PBE predicts that body-centered cubic Ta (-0.5% equibiaxial strain in (001)) has a density of states within about 0.2 eV of the Fermi level of 1.294 states/eV per atom, a mean Fermi velocity of 6.156 10⁵ m/s, a Drude plasma energy (mean over directions) of 9.131 eV, a Drude plasma energy (in the basal plane) of 9.178 eV, a Drude plasma energy (along c) of 9.036 eV and a resistivity times mean free path, ρλ (mean over directions) of 4.117 10⁻¹⁶ Ω m². In the lab, unstrained Ta (Im-3m) shows a plasma energy of 7.2 eV (295 K, Drude fit) and a plasma energy of 6.2 eV.

r2SCAN gives PtHg2 in No. 123 a density of states within about 0.2 eV of the Fermi level of 0.294 states/eV per atom and a mean Fermi velocity of 10.54 10⁵ m/s.

PBEsol predicts that CaC2-type LaC2 (-1% equibiaxial strain in (001)) has a density of states within about 0.2 eV of the Fermi level of 0.330 states/eV per atom, a mean Fermi velocity of 7.451 10⁵ m/s, a Drude plasma energy (mean over directions) of 5.848 eV, a Drude plasma energy (in the basal plane) of 5.481 eV, a Drude plasma energy (along c) of 6.518 eV and a resistivity times mean free path, ρλ (mean over directions) of 12.03 10⁻¹⁶ Ω m².

PBE predicts that TaTiGe2Si2 in No. 22 (at the lattice parameters of HfTiGe2Si2) has a density of states within about 0.2 eV of the Fermi level of 0.342 states/eV per atom.

PBE gives VAl3 in No. 139 (at the lattice parameters of TaAl3) a density of states within about 0.2 eV of the Fermi level of 0.235 states/eV per atom and a mean Fermi velocity of 2.017 10⁵ m/s.

PBEsol gives TiAlRu2 in No. 123 a density of states within about 0.2 eV of the Fermi level of 0.627 states/eV per atom, a mean Fermi velocity of 3.874 10⁵ m/s, a Drude plasma energy (mean over directions) of 5.153 eV, a Drude plasma energy (in the basal plane) of 5.372 eV, a Drude plasma energy (along c) of 4.684 eV and a resistivity times mean free path, ρλ (mean over directions) of 9.733 10⁻¹⁶ Ω m².

PBE predicts that LuNi2B2C in No. 139 has a density of states within about 0.2 eV of the Fermi level of 0.479 states/eV per atom.

PBEsol predicts that TaVC2 in No. 187 has a density of states within about 0.2 eV of the Fermi level of 0.566 states/eV per atom, a mean Fermi velocity of 4.496 10⁵ m/s, a shear modulus (Hill average) of 81.01 GPa, a Young's modulus (Hill average) of 220.1 GPa, a Drude plasma energy (mean over directions) of 5.482 eV and a Drude plasma energy (in the basal plane) of 4.708 eV.